Ba₂MnO₆Ti (space group Fm3̄m) | PBEsol+U (remark: not the ground state; doubtful) | electron band mass 0.39 m0
gamma-InSe (space group R3m), -0.5% biaxial strain in the (0001) plane | PBE0@PBE | calculated lowest direct bandgap 1.236 eV; vs observed: unstrained InSe (rhombohedral, R3m): smallest direct gap = 1.35 eV
wurtzite aluminum arsenide | PBEsol | average volume per atom 23.0 A^3/atom; vs observed: AlAs (F-43m): volume = 22.67 Å³/atom (diffraction)
cubic double perovskite Ba₂BiO₆Sb | PBEsol+D3 | average volume per atom 15.8 A^3/atom; vs observed: volume = 15.79 Å³/atom (diffraction)
NiPd₂Zn (space group Pmm2) | SevenNet-0 (machine-learned potential) | bulk elastic modulus 165 GPa
MgPt4Sn (space group F-43m) | PBEsol | DOS within ~0.2 eV of E_F 0.690 states/eV per atom
niggliite (PtSn), uniaxial strain ∥ [112̄0]: -2% | PBE | calculated band gap 0.00 eV; vs observed: unstrained PtSn (B8_1, P63/mmc): band gap = 0 eV (a metal, no gap)
Si₄TaW₂Zr (space group Pm) | PBEsol | crystal density 10.37 g/cm³ | ⟨d_NN⟩ 2.531 Å | length of lattice vector a 4.882 Å | b 4.046 Å | c-axis lattice parameter 6.098 Å | angle β between the conventional lattice vectors a and c 90.96 degrees
O₆Pb₂SbV (space group Pmm2), uniaxial strain ∥ [010]: +0.5% | PBEsol | length of lattice vector a 4.044 Å | b 8.021 Å | c-axis lattice parameter 4.082 Å | crystal density 8.567 g/cm³ | ⟨d_NN⟩ 2.040 Å | minimum first-shell coordination distance d_min of O 1.765 Å
ordered Ta₀.₅Nb₀.₅Mo₃ (space group P4/mmm) | RPBE (remark: doubtful: it includes the strain energy of another functional's geometry) | formation enthalpy 0.25 eV per atom
ordered KCl₀.₅Br₀.₅ (space group P4/mmm), using the Tl₂ClBr cell parameters | PBE | bulk elastic modulus 15 GPa
La2RhCuSb4 (space group P-4m2) | SCAN (remark: doubtful: it includes the strain energy of another functional's geometry) | formation enthalpy -0.86 eV per atom
CGaGeNb (space group P3m1) | PET-OMat-S (machine-learned potential) (remark: without LO-TO splitting) | ω_max(Γ) 812 cm⁻¹
ZrTi3O8 (space group C222) | SevenNet-l3i5+D3(BJ) (machine-learned potential) | formation enthalpy -3.11 eV per atom
GeSi₂ (space group Cm) | PBEsol | average volume per atom 21.0 A^3/atom
Si₃Ti₃V₂ (space group P6₃/mcm) | PBE | length of lattice vector a 7.339 Å | c-axis lattice parameter 4.945 Å
FeSi-type cobalt monosilicide, +3.6% biaxial strain in (001), no Poisson relaxation | PBEsol (remark: without LO-TO splitting) | ω_max(Γ) 400 cm⁻¹; vs observed: unstrained CoSi (B20 cubic, P213): highest zone-centre phonon = 423.4 cm⁻¹ (single crystal, 40 K, inelastic neutron scattering)
BiSbSe₂Te, free-standing 2D crystal, biaxially strained in plane by +2% | PBE0@PBE | ionisation energy 6.40 eV
L12-ordered AgCu₃, +2% biaxial strain in (001), no Poisson relaxation | r2SCAN (remark: doubtful) | mean Fermi velocity ⟨v_F⟩ 9.018 10⁵ m/s
Sn6SSe3Te2 (space group C2/m) | optB86b-vdW | calculated band gap 0.00 eV
ordered CdZr₀.₅Ti₀.₅O₂S (space group I4mm) | PBE | calculated band gap 0.86 eV
NiPS3 (space group C2/m), -0.75% biaxial strain in the (001) plane | r2SCAN+rVV10 | largest atomic spin magnetic moment 1.403 μ_B; vs observed: unstrained NiPS3 (monoclinic layered honeycomb, C2/m): ordered moment = 1.05 μB (for Ni, quoted from earlier experiment)
ordered MgS₀.₅Se₀.₅ (space group Ima2) | LDA | ΔE vs. P4̄m2 order 0.919 meV atom⁻¹
Ga6Al2P7As (space group P3m1) | HSE06@PBE | calculated band gap 2.01 eV